{"compound": "ordered Na0.5Li0.5S", "space_group": "P3m1", "method": "DFT (PBEsol)", "V/N [Å³ per atom]": 19.0}
{"compound": "2H delafossite CuAlO2", "system": "at 4 GPa", "method": "DFT (PBEsol)", "V/N [Å³ per atom]": 9.7, "lab value": "CuAlO2 (P63/mmc) at ambient pressure: volume 9.99 Å³/atom (diffraction)"}
{"compound": "Sn3S2Se4", "space_group": "P3m1", "method": "PET-OMAD-S+D3(BJ) (machine-learned potential)", "remark": "doubtful: it relaxed to a cell whose proportions differ from the given one's by over 8%", "V/N [Å³ per atom]": 22.7}
{"compound": "HfSTe", "space_group": "P3m1", "system": "-1% uniaxial strain along [11-20]", "method": "PBE+D3(BJ)", "V/N [Å³ per atom]": 25.0}
{"compound": "ReRu4Ir3", "space_group": "P3m1", "system": "-3% biaxial strain in the (11-20) plane", "method": "MACE-MPA-0 (machine-learned potential)", "V/N [Å³ per atom]": 13.7}
{"compound": "Mn2AlSb", "space_group": "P21", "system": "-1.6% biaxial strain in the (100) plane", "method": "DFT (PBE)", "V/N [Å³ per atom]": 14.9}
{"compound": "AuScZn2", "space_group": "Fm-3m", "method": "SevenNet-l3i5 (machine-learned potential)", "V/N [Å³ per atom]": 16.7}
{"compound": "omega-Zr", "space_group": "P6/mmm", "method": "revTPSS", "V/N [Å³ per atom]": 22.6, "lab value": "Zr (Im-3m): volume 23.72 Å³/atom (diffraction)"}
{"compound": "CaCdF4", "space_group": "P4/mmm", "method": "PET-OMAD-S+D3(BJ) (machine-learned potential)", "V/N [Å³ per atom]": 12.9}
{"compound": "In4Sb3As", "space_group": "P-43m", "method": "r2SCAN meta-GGA", "V/N [Å³ per atom]": 33.5}
{"compound": "NbAs2", "space_group": "C2/m", "method": "CHGNet 0.3.0 (machine-learned potential)", "V/N [Å³ per atom]": 18.7, "lab value": "volume 18.01 Å³/atom (295 K, diffraction)"}
{"compound": "PbY2Ta2O9", "space_group": "I4/mmm", "system": "at 4 GPa", "method": "DFT (PBEsol)", "V/N [Å³ per atom]": 12.9}
{"compound": "In2Ga2PSbAs2", "space_group": "C2", "method": "PET-OMAD-S (machine-learned potential)", "V/N [Å³ per atom]": 25.9}
{"compound": "ordered Ta0.5Nb0.5C", "space_group": "P-6m2", "system": "at 10 GPa", "method": "DFT (PBEsol)", "V/N [Å³ per atom]": 12.4}
{"compound": "Zr3CN2", "space_group": "P-3m1", "system": "-1.5% biaxial strain in the (11-20) plane", "method": "PET-OMat-S (machine-learned potential)", "V/N [Å³ per atom]": 12.2}
{"compound": "TaNbCN", "space_group": "Pmm2", "system": "-2% uniaxial strain along [010]", "method": "DFT (PBE)", "V/N [Å³ per atom]": 11.1}
{"compound": "BaSrZr2O6", "space_group": "Pmm2", "system": "-1% uniaxial strain along [100]", "method": "DFT (PBEsol)", "V/N [Å³ per atom]": 14.3}
{"compound": "Au7Cu", "space_group": "C2/m", "system": "+2% biaxial strain in the (100) plane", "method": "MACE-MPA-0 (machine-learned potential)", "V/N [Å³ per atom]": 17.7}
{"compound": "Li2Zn2GaSb", "space_group": "R3m", "method": "vdW-DF", "V/N [Å³ per atom]": 20.9}
{"compound": "Zn2Hg2Se3Te", "space_group": "Pm", "system": "-1.2% uniaxial strain along [100]", "method": "PET-OMAD-S (machine-learned potential)", "V/N [Å³ per atom]": 26.7}
{"compound": "CdMg2Bi2", "space_group": "P-3m1", "method": "DFT (PBEsol)", "V/N [Å³ per atom]": 28.2}
{"compound": "CoCuRh4O8", "space_group": "F-43m", "method": "MACE-MPA-0 (machine-learned potential)", "V/N [Å³ per atom]": 11.4}
{"compound": "CsKTe", "space_group": "F-43m", "method": "PET-OMAD-S+D3(BJ) (machine-learned potential)", "V/N [Å³ per atom]": 47.8}
{"compound": "Ba2HfTiO6", "space_group": "P4/mmm", "method": "r2SCAN meta-GGA", "remark": "doubtful: the cells may differ in a second way, such as a distortion that only some of them made, so their differences needn't come from the stated change", "V/N [Å³ per atom]": 13.6}
{"compound": "CsPbI3", "space_group": "P4/mbm", "method": "DFT (PBEsol)", "V/N [Å³ per atom]": 47.1, "lab value": "CsPbI3 (Pnma): volume 44.39 Å³/atom (293 K, diffraction)"}
{"compound": "CsNiCl3-type CsCdBr3", "method": "DFT (PBEsol)", "V/N [Å³ per atom]": 33.7, "lab value": "CsCdBr3 (P63mc): volume 34.87 Å³/atom (293 K, diffraction)"}
{"compound": "CaCu2P2", "space_group": "I4/mmm", "method": "PET-OMAD-S (machine-learned potential)", "V/N [Å³ per atom]": 15.1}
{"compound": "LuAlO3", "space_group": "I4/mcm", "method": "vdW-DF-cx", "V/N [Å³ per atom]": 9.9}
{"compound": "anti-NiAs-type NbN", "system": "-0.8% biaxial strain in the (0001) plane", "method": "DFT (PBEsol)", "V/N [Å³ per atom]": 10.3, "lab value": "unstrained NbN (P63/mmc): volume 10.55 Å³/atom (diffraction)"}
{"compound": "RuCuAl4", "space_group": "P21/m", "method": "DFT (PBEsol)", "V/N [Å³ per atom]": 15.9}
{"compound": "CsRbAgInBr6", "space_group": "F-43m", "method": "PET-MAD-S 1.6 (machine-learned potential)", "V/N [Å³ per atom]": 33.4}
{"compound": "ordered ZnS0.5Se0.5", "space_group": "P3m1", "system": "+0.75% biaxial strain in the (0001) plane", "method": "RPBE", "V/N [Å³ per atom]": 22.9}